Calculated properties

PBEsol predicts that sodium iron arsenide (1 0 0) [P4/nmm, No. 129] (5.8 Å thick layer) (remark: doubtful) has a work function Φ of 3.21 eV. When NaFeAs (P4/nmm) is measured, the work function is 2.45 eV (on the (001) face, by laser photoemission, on a cleaved crystal).
LDA predicts that C1 Ge1 Si1 Sn1 [Cm, No. 8] has an electronic density of states near the Fermi level (within about 0.4 eV) of 0.136 states/eV per atom.
PET-OMat-S (machine-learned potential) predicts that YThP4 (yttrium thorium phosphide) [Pmn21, No. 31] has an average volume per atom of 20.4 Å^3/atom.
PBE gives a neutral Li interstitial in MgHgF4 [Cmmm] (under -0.8% of biaxial strain in the (100) plane ({110} on the underlying tetragonal axes), 24-atom cell) a maximum host-atom displacement of 0.426 Å.
WC predicts that a neutral P vacancy (next to 3 Ga and 1 In) in In2GaP2As [P3m1] (24-atom cell, from the pure elements) (remark: doubtful: it includes the strain energy of another functional's geometry) has an energy of formation of 2.52 eV.
PET-OMat-S (machine-learned potential) predicts that NbReSi4 [C2/m] has a Hill shear modulus of 158.6 GPa and a modulus of elasticity (Hill average) of 377.5 GPa.
PBEsol predicts that CsCuO [Cmcm] has a length of lattice vector a of 5.908 Å, a b of 10.39 Å, a c of 4.968 Å, a D_calc of 4.629 g/cm^3, a mean nearest-neighbour (NN) spacing of 2.225 Å and a minimum interatomic distance of 1.829 Å. Experimentally, CsCuO (Cmcm) has a = 5.899, b = 10.238, c = 5.086 Å (diffraction, on the paper's own axes).
HSE06@PBE gives β-NaFeO2-type magnesium silicon nitride (0 1 0) (13.0 Å thick layer) a theoretical lowest direct band-gap energy E_dir of 4.473 eV. Experiment gives MgSiN2 (Pna21) a smallest direct gap of 6.35 eV (film, optical transmittance).
PBEsol predicts that the (111) surface of bcc Fe [Im-3m] (7.2 Å film) has a mean nearest-neighbour (NN) spacing of 2.336 Å and a distance between the top and bottom atomic planes of the slab of 6.202 Å.
LDA gives a neutral S-on-Cd antisite defect in alpha-cadmium sulfate (supercell of 24 atoms) a M_tot per cell of 2 μB and a largest local magnetic moment (spin contribution) of 1.272 μB.
rSCAN gives Ge1 N4 Si2 (0 1 0) [P21/m, No. 11] (7.5 Å thick layer) an electron affinity (EA) of 4.91 eV.
LDA gives In2AlGaN4 (indium aluminum gallium nitride) [Pm, No. 6] a reciprocal of the direction-averaged inverse hole effective mass of 0.356 m_0, a maximum zone-centre vibrational frequency of the computational cell of 698.5 cm-1 and an alloy formation enthalpy from the Pmc21 parent compounds InGaN2 and InAlN2 of 1.696 meV per atom.
r²SCAN predicts that a (10-10) slab of RuAl2 intermetallic [P-3m1, No. 164] (4.9 Å thick layer) has an electronic density of states near the Fermi level (within about 0.2 eV) of 0.563 states/eV per atom.
rVV10 gives substitutional Cr on the W site (site 3 of 4) in ordered WSe0.25Te1.75 [Pm, No. 6] (12.5% Cr substitution) (remark: doubtful) a length of lattice vector a of 6.166 Å, a b of 3.560 Å, a c of 14.10 Å, a mean dopant–neighbour distance over the 6 closest atoms of 2.665 Å and a ΔV_atom/V_atom of -0.808 %.
LDA predicts that the (11-20) surface of TiP [P63/mmc] (3.5 Å film) has a theoretical E_gap of 0.00 eV.
PBE gives a free-standing 2D crystal of Hf1 S1 Se1 Sn2 Te4 a mean nearest-neighbour (NN) spacing of 2.751 Å, a thickness between the outermost atoms of 3.630 Å, a length of lattice vector a of 3.850 Å, a b of 21.51 Å, a mean interatomic distance between sulfur and its 3 nearest neighbouring atoms of 2.639 Å and a mean interatomic distance between tellurium and its 3 nearest neighbouring atoms of 2.963 Å.
PBE predicts that N substituting for O (site 2 of 2) in GaAlO3 [R3] (1 in 24) (remark: doubtful: it includes the strain energy of another functional's geometry) has an energy of substitution of 4.68 eV.
PBEsol predicts that Al2InF9 (aluminum indium fluoride) [P-3m1, No. 164] has an E_f of -3.20 eV per atom.
PBE+D3 predicts that alpha-quartz germanium dioxide [P3221, No. 154] has an average volume per atom of 13.6 Å^3/atom. In experiments on it, the volume is 13.54 Å³/atom (298 K, diffraction).
HSE06@PBE gives the (010) surface of Ge5Si [Imm2] (6.1 Å film, hydrogen-capped) a valence band maximum below the vacuum level of 5.09 eV.
PBE+D3 predicts that substitutional Ge on the As site in Al1 As1 In1 Sb1 [R3m, No. 160] (1/7 substitution) has an electronic density of states near the Fermi level (within about 0.4 eV) of 0.135 states/eV per atom.
r²SCAN gives a neutral C vacancy in carbon [I41/amd, No. 141] (in-plane strain: -1% biaxial, plane: (001), cell size: 32 atoms, μ_i = μ_i(pure element)) (remark: doubtful: it includes the strain energy of another functional's geometry) an energy of formation of 6.49 eV. In the lab, C (graphite, P63/mmc) shows a vacancy formation energy of 7 eV.
HSE06@PBE predicts that a neutral Mo-on-S antisite in a sheet of MoS2 (36-atom cell) (remark: doubtful) has a valence band maximum below the vacuum level of 5.37 eV.
LDA gives ordered Al0.25In0.75Sb [P-43m, No. 215] an alloy formation enthalpy from the F-43m parent compounds InSb and AlSb of 4.816 meV per atom.
PBE gives the (11-20) surface of SiC [P-6m2] (6.2 Å film) a mean nearest-neighbour (NN) spacing of 1.681 Å, a distance between the top and bottom atomic planes of the slab of 5.004 Å and a minimum interatomic distance of 1.361 Å.
LAK gives calcium zirconate (11-20) [P3m1, No. 156] (7.1 Å thick layer) a valence band maximum below the vacuum level of 4.78 eV.
r²SCAN predicts that a (1 0 0) slab of MoRuGe2 (molybdenum ruthenium germanide) [P21, No. 4] (9.8 Å thick layer) (remark: doubtful: it includes the strain energy of another functional's geometry) has a surface energy σ of 2.07 J m-2.
PBEsol+D3 gives a free-standing 2D crystal of In1 Sb1 Se1 Te2 an electron affinity (EA) of 4.73 eV.
PET-OMat-S (machine-learned potential) predicts that HfZrVN3 (hafnium zirconium vanadium nitride) [P3m1, No. 156] has an average volume per atom of 11.0 Å^3/atom.
LDA gives a neutral P vacancy in ordered InAs0.25P0.75 [P-43m, No. 215] (pure-element reservoirs, 32-atom supercell) (remark: doubtful: it includes the strain energy of another functional's geometry) an energy of formation of 2.87 eV.
PBEsol0 gives Zn3InAlO6 (zinc indium aluminum oxide) [R3m, No. 160] a theoretical max. energy gap near E_F of 3.737 eV and a theoretical E_LUMO − E_HOMO of 3.737 eV.
r²SCAN predicts that VNbO4 (vanadium niobium oxide) [Cmmm, No. 65] has a net spin moment of 0.32 μB per atom.